Sn6AuCo in #148, Al incorporated on the Co sublattice (Al_Co), site fraction 1/4 by GGA-PBEsol -> density of states within about 0.4 eV of the Fermi level 0.460 states/eV per atom
In4PdSr in #11, Ag incorporated on the Pd sublattice (Ag_Pd), site fraction 1/4 by HSE12 -> density of states within about 0.4 eV of the Fermi level 0.299 states/eV per atom
fcc gold, In on a lattice site (In_Au), site fraction 1/27 by r2SCAN+SOC (remark: doubtful) -> density of states within about 0.4 eV of the Fermi level 0.262 states/eV per atom
Zr5Ir3 in P63/mcm, Au substituting for Ir, 8.33% Au by GGA-PBEsol -> density of states within about 0.4 eV of the Fermi level 0.876 states/eV per atom
Pd3ScCa2As4 in #115, Ti incorporated on the Sc sublattice (Ti_Sc), site fraction 1/4 by r2SCAN+SOC -> density of states within about 0.4 eV of the Fermi level 0.343 states/eV per atom
Rb8Pt2As3P in Cm by GGA-PBEsol -> density of states within about 0.4 eV of the Fermi level 0.683 states/eV per atom, energy of mixing from Rb4PtAs2 and Rb4PtP2 in the R-3m structure -0.137 meV/atom
La2Pd4ZnAl3 in C222, Ba substituting for La, 1 in 8 by vdW-DF3-opt1 -> density of states within about 0.4 eV of the Fermi level 0.675 states/eV per atom
Rh7Ti in #225, neutral antisite Rh on the Ti sublattice (Rh_Ti), periodic cell with 32 atoms by GGA-PBEsol -> density of states within about 0.4 eV of the Fermi level 1.094 states/eV per atom
HfZrAg in P4/nmm, neutral O interstitial, 24-atom cell by GGA-PBEsol -> density of states within about 0.4 eV of the Fermi level 0.774 states/eV per atom
CsCl-type cobalt monosilicide, In incorporated on the Co sublattice (In_Co), site fraction 1/16 by r²SCAN -> density of states within about 0.4 eV of the Fermi level 0.508 states/eV per atom, spin polarisation near the Fermi level -49.77 %, net spin moment of the cell 10.94 μB, largest spin moment on one atom 0.915 μB
WTaS2Se2 in #156 by DFT-LDA -> density of states within about 0.4 eV of the Fermi level 0.366 states/eV per atom
FeCo2Si in #225 by r2SCAN-L -> density of states within about 0.4 eV of the Fermi level 0.831 states/eV per atom, spin polarisation near the Fermi level -61.87 %, largest spin moment on one atom 2.906 μB; vs experiment: ordered moment 2.6 μB (L2_1 full Heusler, for Fe, 300 K, XMCD at L2)